We ran r²SCAN on orthorhombic PrIrGe [No. 62] and found that its atomic volume is 20 A^3/atom.
Measurements on TaSbO4 (Pnna) find a volume of 13.37 Å³/atom (diffraction). We ran r2SCAN+rVV10 on orthorhombic TaSbO4 [No. 60] and found that its atomic volume is 14 A^3/atom.